When TiTaC₂ (space group No. 160) is calculated with PBE, the lattice constant a is 3.386 Å, the lattice constant c is 16.54 Å, the density is 7.668 g/cm³, the mean distance to the nearest neighbour is 2.063 Å, the shortest distance from Ti to its first shell of neighbours is 2.059 Å and the longest distance from Ti to its first shell of neighbours is 2.089 Å.
When HfZr₃WC₅ (space group No. 160) (+3% strain applied along the [112̄0] axis) is calculated with PBEsol, the lattice constant a is 3.251 Å, the lattice constant c is 39.45 Å, the density is 9.440 g/cm³, the mean distance to the nearest neighbour is 2.265 Å, the shortest distance from Hf to its first shell of neighbours is 2.276 Å and the longest distance from Hf to its first shell of neighbours is 2.332 Å.
We ran PBE+D3(BJ) on TiSnS₂Se₂ (space group No. 12) and found that its lattice constant a is 13.10 Å, its lattice constant b is 3.580 Å, its lattice constant c is 6.450 Å, its density is 4.853 g/cm³, its mean distance to the nearest neighbour is 2.529 Å and its β of the conventional cell is 118.4 °.
When cubic AlF₃ ((111) biaxial strain, ε = -0.75%) is calculated with PBEsol, the lattice constant a is 3.598 Å, the density is 2.993 g/cm³, the mean distance to the nearest neighbour is 1.799 Å, the shortest distance from Al to its first shell of neighbours is 1.799 Å, the longest distance from Al to its first shell of neighbours is 1.799 Å and the strain normal to the (111) plane is 0.705 %. Measurements on unstrained AlF3 (trigonal, R-3c) find a density of 3.1 g/cm³.
We ran PBE+U on TlVSi₂O₆ (space group No. 15) and found that its lattice constant a is 10.02 Å, its lattice constant b is 9.335 Å, its lattice constant c is 5.475 Å and its β of the conventional cell is 103.5 °.
We ran PBE on TaMo (space group Pm-3m) (+1.5% biaxial strain in the (111) plane) and found that its lattice constant a is 3.246 Å, its density is 13.46 g/cm³, its mean distance to the nearest neighbour is 2.754 Å, its shortest distance from Ta to its first shell of neighbours is 2.754 Å, its longest distance from Ta to its first shell of neighbours is 2.830 Å and its strain normal to the (111) plane is -1.555 %.
We ran PBE+U on Cs2Tl3VO4 (space group Ibam) and found that its lattice constant a is 6.521 Å, its lattice constant b is 14.82 Å and its lattice constant c is 13.48 Å.
When Mg₃MnZn₂O₆ (space group No. 156) (P3m1-ordered, unlike-pair fraction 0%) is calculated with PBEsol, the lattice constant a is 3.281 Å, the lattice constant c is 15.52 Å, the density is 4.069 g/cm³ and the mean distance to the nearest neighbour is 1.982 Å.
We ran PBEsol on VFeC (space group No. 156) and found that its lattice constant a is 2.856 Å, its lattice constant c is 4.166 Å, its density is 6.704 g/cm³, its mean distance to the nearest neighbour is 1.928 Å, its shortest distance from C to its first shell of neighbours is 1.894 Å and its longest distance from C to its first shell of neighbours is 1.995 Å.
We ran PBE+D3(BJ) on VOF₃ (space group No. 14) ((010) biaxial strain, ε = +1.5%) and found that its lattice constant a is 4.924 Å, its lattice constant b is 12.40 Å, its lattice constant c is 4.862 Å, its density is 2.896 g/cm³, its mean distance to the nearest neighbour is 1.715 Å and its shortest distance from V to its first shell of neighbours is 1.572 Å. In experiments on VOF3 (P21/c), a = 5.569, b = 5.007, c = 9.341 Å (single crystal, single-crystal X-ray diffraction, on the paper's own axes). In experiments on unstrained VOF3 (phase not stated), the density is 2.459 g/cm³ (293 K, pycnometry).
We ran r²SCAN on Sc2AlN3 (space group Immm) (-0.5% biaxial strain in the (001) plane) and found that its lattice constant a is 3.052 Å, its lattice constant b is 4.414 Å, its lattice constant c is 9.210 Å, its density is 4.254 g/cm³, its mean distance to the nearest neighbour is 2.125 Å and its shortest distance from Sc to its first shell of neighbours is 2.160 Å.
We ran PBEsol on Na3Bi2 (space group C2/c) and found that its lattice constant a is 8.492 Å, its lattice constant b is 8.839 Å, its lattice constant c is 8.168 Å, its density is 5.418 g/cm³, its mean distance to the nearest neighbour is 3.181 Å and its β of the conventional cell is 103.2 °.
When Ba₂Zr₂Ti₃O₁₂ (space group No. 148) is calculated with PBEsol, the lattice constant a is 5.394 Å, the lattice constant c is 28.43 Å, the density is 5.513 g/cm³, the mean distance to the nearest neighbour is 1.999 Å, the shortest distance from O to its first shell of neighbours is 1.855 Å and the longest distance from O to its first shell of neighbours is 2.131 Å.
When Cd₄ZnSe₄Te (space group No. 160) is calculated with PBE, the lattice constant a is 4.375 Å, the lattice constant c is 53.87 Å, the density is 5.347 g/cm³, the mean distance to the nearest neighbour is 2.644 Å, the shortest distance from Cd to its first shell of neighbours is 2.671 Å and the longest distance from Cd to its first shell of neighbours is 2.847 Å.
We ran PBE on Cu₂InAlO₄ (space group No. 10) ((001) biaxial strain, ε = -0.8%) and found that its lattice constant a is 5.431 Å, its lattice constant b is 3.079 Å, its lattice constant c is 6.057 Å, its density is 5.734 g/cm³, its mean distance to the nearest neighbour is 1.909 Å and its shortest distance from O to its first shell of neighbours is 1.859 Å.
When Ta₂CrCo₅B₂ (space group No. 127) is calculated with PBE, the lattice constant a is 8.475 Å and the lattice constant c is 3.059 Å.